crystal, symmetry, system, experiment, theory, remark, result
nickel platinum iodide (NiPt6I14), "Cmce, no. 64", -, -, r2SCAN, -, bulk modulus 8 GPa
PtTe, R-3m, -, -, r2SCAN+D4, -, bulk modulus 65 GPa
tripotassium vanadate (K3VO4), "Pnma, no. 62", -, K3VO4 (I-42m): volume = 17.82 Å³/atom (diffraction), r2SCAN+U, -, volume 18.1 Å³ per atom
mercury zinc sulfide (Hg2Zn3S5), "C2, no. 5", -, -, r2SCANh, -, formation energy -0.70 eV per atom
scandium zirconium antimonide (ScZrSb2), "P4/mmm, no. 123", spin-orbit: if heavy, -, "the bands' velocities (r2SCAN, with PBEsol's spin-orbit correction)", -, "plasma energy in r2SCAN, with any correction for spin-orbit coupling 4.17 eV"
niobium vanadium oxide (NbV5O15), "Cm, no. 8", -, -, r2SCAN, -, magnetic moment 0.00 μB per atom
LaCu2Sn2 intermetallic, "P4/nmm, no. 129", -, -, "r2SCAN, for the best-conducting or the mean polarisation", above a zero of ε1 at 1.53 eV that is too damped to count, energy of the lowest plasmon for the best-conducting or the mean polarisation 13.20 eV
Fe4PbSr6O10Cl6, "P4/mmm, no. 123", -, -, r2SCAN+U, -, magnetic moment 0.00 μB per atom
yttrium iodide (YI2), "I4/mmm, no. 139", (107)-oriented surface, -, r2SCAN+rVV10, -, work function 3.53 eV
CuLaTeSe, "P2_1/c, no. 14", -, -, "strained cells' levels (r2SCAN, without spin-orbit coupling)", -, holes' deformation potential 0.9 eV
scandium titanium nitride (ScTi5N6), "C2/m, no. 12", -, -, r2SCAN, -, bulk modulus 281 GPa
Ru2GeSi, "P2_1, no. 4", -, -, r2SCAN, -, density 9.20 g/cm³; energy above competing phases 18 meV/atom; cohesive energy 5.73 eV/atom
4H-tin(IV) sulfide, -, -, -, HSE06+D3, -, volume 21.8 Å³ per atom
EuZnIn intermetallic, "Pnma, no. 62", -, -, r2SCAN, -, bulk modulus 47 GPa
Si11As4, C2/m, -, -, AMSET (on HSE06's bands), -, mobility of electrons in the photodiode 429.0 cm²/(V s); mobility of holes in the photodiode 1045.3 cm²/(V s)
2H-molybdenum(IV) selenide, "P6_3/mmc, no. 194", -, "smallest direct gap = 1.55 eV (single crystal, 300 K, A exciton transition energy, exciton binding not added, piezoreflectance), band gap = 1.1 eV (2H, bulk, indirect)", HSE06, -, calculated least direct gap 1.82 eV; calculated band gap with spin-orbit coupling 1.37 eV
GaBeBO4, "I-4, no. 82", (101)-oriented surface, -, r2SCAN, may be polar, surface energy 1.03 J/m²
iron oxide (Fe5O8), "F-43m, no. 216", -, -, r2SCAN, the magnetic order is undecided, largest atomic moment 3.72 μB; magnetisation 0.32 T; size of the spin polarisation at Fermi level 77 %; lead of parallel spins over the best other order -203 meV per magnetic atom
La6CuIn3Te14, P3, temperature: 300, -, "Boltzmann equation in PET-MAD, on a structure that the potential relaxed and DFT didn't", -, share of the lattice thermal conductivity that is tunnelling between modes at 300 K by the Boltzmann equation in a learned potential 26.42 %; share of the heat-carrying phonons' scattering that is by four-phonon collisions at 300 K by the Boltzmann equation in a learned potential 6.0 %; free path beyond which half of the heat is carried at 300 K by the Boltzmann equation in a learned potential 22.7 nm; lattice thermal conductivity along a at 300 K by the Boltzmann equation in a learned potential 0.52 W/(m K); lattice thermal conductivity along b at 300 K by the Boltzmann equation in a learned potential 0.52 W/(m K); lattice thermal conductivity along c at 300 K by the Boltzmann equation in a learned potential 0.51 W/(m K)
InCu2BS4, "I-4, no. 82", -, -, HSE06, -, calculated band gap 2.46 eV
Bi2Hg2CaSrNa2, "I-42d, no. 122", -, -, r2SCAN+rVV10, -, volume 28.7 Å³ per atom
C49 titanium disilicide, -, spin-orbit: if heavy, -, r2SCAN, -, "logarithmic mean energy of the phonons that couple in r2SCAN, with any correction for spin-orbit coupling 32.2 meV; product of λ and the phonons' mean square energy in r2SCAN, with any correction for spin-orbit coupling 276 meV²"
filled skutterudite Ru4ThP12, -, NM calculation, -, r2SCAN, -, volume 15.5 Å³ per atom
lithium nickel oxide (LiNi7O8), "Fm-3m, no. 225", -, -, r2SCAN, the magnetic order is undecided, magnetic moment 0.06 μB per atom
ScZrTc3Ru intermetallic, "P6_3mc, no. 186", -, -, r2SCAN, -, magnetic moment 0.00 μB per atom
V2P2O7, "C2/c, no. 15", -, -, r2SCAN+U, -, density 3.72 g/cm³; energy above competing phases 23 meV/atom
Rb2As3, Fddd, (101) surface, -, r2SCAN, -, ionization energy 3.02 eV
K2Cd17 intermetallic, "R-3m, no. 166", "wavelength: 633, thickness: 10", -, PBEsol, -, mean absorption of a small sphere in water from 400 to 700 nm 10.6 μm² per μm³; mean absorption of a small sphere in water from 700 to 1350 nm 2.0 μm² per μm³; mean ε2 of the transitions between bands from 800 to 2500 nm 68.1
hafnium titanium nitride (HfTiN2), "R-3m, no. 166", -, -, r2SCAN, -, shear modulus 179 GPa; Young's modulus 441 GPa
ScFeCo4Al2 intermetallic, "I4_1/amd, no. 141", -, -, PBEsol, -, bulk modulus 183 GPa
beryllium telluride (BeTe), "P6_3/mmc, no. 194", -, -, HSE06+D3, -, formation energy 0.03 eV per atom
Nb3In, P4/mmm, -, -, r2SCAN, -, formation energy -0.09 eV per atom